{"formula": "cesium hexabromobismuthate(III) (Cs3BiBr6)", "sg": "P42/m", "xc": "r²SCAN", "volume [Å³ per atom]": 40}
{"formula": "TlAsO3", "sg": "R-3", "xc": "r2SCAN+rVV10", "volume [Å³ per atom]": 16}
{"formula": "lithium tetrahydridogallate (LiGaH4)", "sg": "I41", "xc": "r²SCAN", "volume [Å³ per atom]": 11}
{"formula": "KNO", "sg": "C2/m", "xc": "r²SCAN", "volume [Å³ per atom]": 16}
{"formula": "Y5Pt4", "sg": "P41212", "xc": "r²SCAN", "volume [Å³ per atom]": 23}
{"formula": "NaSnTa2S4", "sg": "P3m1", "xc": "r²SCAN", "volume [Å³ per atom]": 19}
{"formula": "Rb2TaNbO6", "sg": "Ima2", "xc": "r²SCAN", "volume [Å³ per atom]": 15}
{"formula": "K2TaNbO6", "sg": "R3m", "xc": "HSE06", "volume [Å³ per atom]": 13}
{"formula": "K2SnH2S3", "sg": "P1", "xc": "r2SCAN+rVV10", "volume [Å³ per atom]": 23}
{"formula": "CsNa2As", "sg": "Fm-3m", "xc": "r2SCAN+rVV10", "volume [Å³ per atom]": 28}
{"formula": "ZIS (ZnIn2S4)", "sg": "P21/m", "xc": "r²SCAN", "volume [Å³ per atom]": 23, "lab value": "ZnIn2S4 (R3m): volume = 22.90 Å³/atom (diffraction)"}
{"formula": "K2Ca3Si3O10", "sg": "P-1", "xc": "r²SCAN", "volume [Å³ per atom]": 14}